Task: estimate the GGA-PBEsol result for trigonal ordered In0.5Al1.5NAs (P3m1) (shear strain of +3.6% between the [1-100] and [11-20] directions).
Answer: calculated E_gap 0.0 eV

Q: What does GW (G0W0@HSE06) give for vacancy-ordered double perovskite Rb2SnCl6 (Fm-3m)?
A: The calculated E_gap is 5.7 eV.
Measurements on it find an optical gap of 4.42 eV (powder, diffuse reflectance).

Q: What does SCAN give for tetragonal MgRhCu2 (P4/mmm)?
A: The calculated E_gap is 0.0 eV.

Task: estimate the HSE result for rhombohedral B2Ga2Al3P7 (R3m) (in the unit cell of B2Ga2Al3As7).
Answer: calculated E_gap 1.5 eV

Task: estimate the DD-r2SCANH result for orthorhombic ordered Ba0.25Sr0.75O (Cmmm).
Answer: calculated E_gap 5.4 eV

Task: estimate the optPBE-vdW result for tetragonal zirconium germanate (I41/amd) ((001)-plane biaxial strain: +1%).
Answer: calculated E_gap 4.1 eV

Task: estimate the HSEsol result for trigonal Sn3S5Se (P31m) ((0001) plane strained biaxially by +1.5%, remaining dimensions unchanged).
Answer: calculated E_gap 2.0 eV

Q: What does LDA give for monoclinic mercury(II) cyanamide (P21/c) (uniaxially strained by +2.4% along [001])?
A: The calculated E_gap is 1.9 eV.

Task: estimate the LC-ωPBE result for Ga5P4Sb (I-4m2).
Answer: calculated E_gap 5.8 eV

Task: estimate the optB88-vdW result for triclinic SbPS (P1).
Answer: calculated E_gap 0.9 eV

Task: estimate the HSE12s result for anti-CdI2-type dititanium oxide (shear strain of +4.5% between the [11-20] and [1-100] directions).
Answer: calculated E_gap 0.0 eV

Task: estimate the r2SCANh result for LiNbO3-type ZnTiO3 (R3c).
Answer: calculated E_gap 4.2 eV
In the lab, ZnTiO3 (R-3) shows a band gap of 3.06 eV.

Task: estimate the r2SCAN+rVV10 result for cubic Nb2RuCu (Fm-3m).
Answer: calculated E_gap 0.0 eV

Q: What does HSE give for hexagonal Sr2AgAu3Al6 (P-6m2)?
A: The calculated E_gap is 0.0 eV.

Task: estimate the HSE result for defect chalcopyrite zinc aluminum telluride.
Answer: calculated E_gap 2.5 eV

Q: What does HSE give for cubic Sr8IrRu3 (Pm-3m)?
A: The calculated E_gap is 0.0 eV.

Task: estimate the HSEsol result for Mg5Se2Te3 (I-4m2) (+1.6% uniaxial strain along [001], other dimensions held).
Answer: calculated E_gap 2.8 eV

Task: estimate the rSCAN result for tetragonal La2Sc2Ge2N (I4/mmm).
Answer: calculated E_gap 0.0 eV

Q: What does TASK give for orthorhombic YCN2F (Cmcm)?
A: The calculated E_gap is 4.0 eV.

Task: estimate the GGA-PBEsol result for trigonal In3GaAl2Sb6 (P3m1).
Answer: calculated E_gap 0.0 eV

Task: estimate the r²SCAN result for Ni5AuSn6 (R-3) (at 4 GPa).
Answer: calculated E_gap 0.0 eV

Task: estimate the HISS result for tetragonal FeAlGe (P4/nmm).
Answer: calculated E_gap 0.0 eV

Task: estimate the HSE result for trigonal CdHg5S4Te2 (P3m1) (uniaxially strained by +2% along [11-20]).
Answer: calculated E_gap 0.0 eV

Task: estimate the HSE result for tetragonal Ca3AsBrCl2 (P4/mmm) (in the unit cell of Ca3SbBrCl2).
Answer: calculated E_gap 2.8 eV